hybrid DFT (HSE06) run on Sn2Cd3Hg3Se2Te6 (space group #1) finished: calculated band gap = 0.64 eV
r2SCAN0 run on brannerite-type ZnV2O6 (space group C2/m), -3% biaxial strain in the (010) plane finished: calculated band gap = 4.46 eV [observed: unstrained ZnV2O6 (C2/m): band gap 2.09 eV (powder, diffuse reflectance)]
hybrid DFT (HSE06) run on Ir2CoRuSi2 (space group #156) finished: calculated band gap = 0.00 eV
hybrid DFT (HSE06) run on MgCu2SiSSe3 (space group #1), ordered P1 structure with 50% unlike-atom pairs finished: calculated band gap = 2.01 eV
HSE06+D3(BJ) run on HfZr3STe7 (space group #156), biaxially strained by +0.8% in the (0001) plane finished: calculated band gap = 0.00 eV
hybrid DFT (HSE06) run on Cd3S2Te (space group Cm), Imm2 order finished: calculated band gap = 1.41 eV
hybrid DFT (HSE06) run on SnPbCd2Br4I4 (space group P-1), +2.25% biaxial strain in the (100) plane finished: calculated band gap = 2.87 eV
HSE06@PBE run on MgZn2O3 (space group #119) finished: calculated band gap = 3.25 eV [observed: MgZn2O3 (alloy, P63mc): band gap 3.99 eV (film, optical transmission)]
DD-r2SCANH run on C6H2Cl2N2O (space group #19), constrained to the C6H2Br2N2O lattice finished: calculated band gap = 4.43 eV
PBEsol+DMFT run on Mn2Co3Si (space group #65), biaxially strained by -3% in the (001) plane finished: calculated band gap = 0.00 eV
TASK run on PbBi2O4 (space group #12) finished: calculated band gap = 2.37 eV
HSE12s run on ZrVCu2Si4 (space group #99) finished: calculated band gap = 0.00 eV
DFT (r2SCAN) run on InAuAs2 (space group #12), biaxially strained by -1.6% in the (001) plane finished: calculated band gap = 0.00 eV
DFT-PBEsol run on VWSe2Te2 (space group #187) finished: calculated band gap = 0.00 eV
HSE06+D3 run on C3H12GaN (space group #160), P = 6 GPa finished: calculated band gap = 6.60 eV
DFT (r2SCAN) run on Ti4GaSn (space group #187), biaxially strained by +0.5% in the (0001) plane finished: calculated band gap = 0.00 eV
DFT-PBEsol run on Y6ScGaN8 (space group P2/m) finished: calculated band gap = 0.23 eV
HISS run on Nb11W (space group Immm), at 20 GPa finished: calculated band gap = 0.00 eV
hybrid DFT (HSE06) run on Al4B3P3As4 (space group R3m) finished: calculated band gap = 1.27 eV
hybrid DFT (HSE06) run on Ca6W2N6O (space group #148) finished: calculated band gap = 2.11 eV
GLLB-SC run on CaK2Se2 (space group #164), biaxially strained by +1.6% in the (10-10) plane finished: calculated band gap = 4.72 eV
AM05 run on Cd3Al2P4 (space group #15) finished: calculated band gap = 1.15 eV
DFT-PBEsol run on Sr2RuAlO6 (space group #225), +2% (001) biaxial strain, out-of-plane dimension fixed (remark: not the ground state) finished: calculated band gap = 0.00 eV
DFT (r2SCAN) run on LaY2Co4Ga2 (space group #12), +2.25% [001] uniaxial strain, lateral dimensions fixed finished: calculated band gap = 0.00 eV
B3LYP run on Cd4HgZnTe6 (space group #156), +1% axial strain in the [0001] direction finished: calculated band gap = 1.34 eV
evGW@r2SCAN run on LiBiO3 (space group R3c) finished: calculated band gap = 2.06 eV [observed: LiBiO3 (Pccn): optical gap 1.7 eV (diffuse reflectance)]
DFT-PBEsol run on Zr2Al3 (space group #43), -3% (001) biaxial strain, out-of-plane dimension fixed finished: calculated band gap = 0.00 eV
HSE12s+SOC run on Hf5In4Al (space group P4/mmm) finished: calculated band gap = 0.00 eV
hybrid DFT (HSE06) run on Sr2PdLi (space group P4/mmm) finished: calculated band gap = 0.00 eV
rVV10 run on C6H4Se4 (space group #14), constrained to the C6H4S4 lattice finished: calculated band gap = 0.67 eV
DD-r2SCANH run on K2TaNbO6 (space group Cm), +1% uniaxial strain along [001] finished: calculated band gap = 4.11 eV [observed: unstrained KTa0.5Nb0.5O3 (alloy): band gap 3.6 eV]
r2SCAN+rVV10 run on Nb3Ti2Mo2 (space group #166), constrained to the Nb3W2Mo2 lattice finished: calculated band gap = 0.00 eV